Computed values

At the r2SCAN with spin–orbit coupling level, MgTi3S6 (space group P-3m1) shows a magnetic anisotropy constant of -0.026 MJ/m³ and a magnetic anisotropy energy of -0.015 meV per magnetic atom. When BaSrTi2O6 (alloy, Pm-3m) is measured, the smallest direct gap is 3.96 eV (film, optical transmittance). At the G0W0@r2SCAN level, BaSrTi2O6 (space group Fm-3m) (on the r2SCAN structure) shows a calculated least direct gap of 3.31 eV. According to r2SCAN+U, Mn2FeO4 (space group C2/c, No. 15) has an elastic constant (C44) of 68.2 GPa, an elastic constant (C55) of 71.4 GPa, an elastic constant (C66) of 88.5 GPa, an elastic constant (C15) of -0.5 GPa, an elastic constant (C25) of 7.0 GPa and an elastic constant (C35) of -2.5 GPa. At the r2SCAN with spin–orbit coupling level, Co2RuInC (space group P4/mmm, No. 123) shows an orbital moments (spins along c, Co) of 0.020 μB. According to r²SCAN, Mg3IrPd2Sn3 (space group P-62m) has a field gradient Vzz (Ir) of 15.6 ×10²¹ V/m² and a field gradient's asymmetry (Ir) of 0.00. At the HSE06 with spin–orbit coupling level, electrons in CsOH (space group Pnma) shows a highest power factor over relaxation time (300 K) of 6.1 ×10¹⁰ W/(m K² s), a highest power factor over relaxation time (600 K) of 19 ×10¹⁰ W/(m K² s) and a highest power factor over relaxation time (900 K) of 34 ×10¹⁰ W/(m K² s). At the r2SCAN with spin–orbit coupling level, LaTaVGe2 (space group I-4m2, No. 119) shows an orbital moments (spins along [110], Ta) of -0.034 μB. According to r2SCAN with HSE06 band edges, Nb on Ta's site in Ta2O5 (space group Cm) (site 2a at 0.48 0 0.45) (remark: further charges may be stable) has a transition level below conduction band (0/-1) of 0.41 eV. At the r2SCAN with spin–orbit coupling level, holes in Ca3SnTe4 (space group P4/mmm) (remark: The undoped crystal's own electrons and holes change the coefficient by 10 μV/K or more up to 10¹⁸ per cm³ at 900 K, and the second set's often at heavier doping and lower temperature too. Those values hang on the gap, and on giving electrons and holes the same relaxation time. r2SCAN usually makes a gap too narrow. HSE06 gives these bands a gap of 0.86 eV) shows a highest power factor over relaxation time (with a coefficient of at least 100 microvolt per K, 600 K) of 16 ×10¹⁰ W/(m K² s). According to r²SCAN, ScTi2 (space group Cmcm) (remark: The state that began with all its spins parallel has lost its moments, and lies 15 meV per spin above this order in r2SCAN, which is far less than parallel spins do in the model. So its spins don't follow the model, and none of these values can be relied on) has a Neel temperature of 215 K and a mean field temperature of 334 K. According to r²SCAN, Na2CrF8 (space group C2/m, No. 12) has a distance to the valence top of the other spin of 0.73 eV. According to r2SCAN with spin–orbit coupling, Y2FeCo2 (space group Immm) has a magnetic anisotropy constant of 1.06 MJ/m³ and a magnetic anisotropy energy of 0.20 meV per magnetic atom.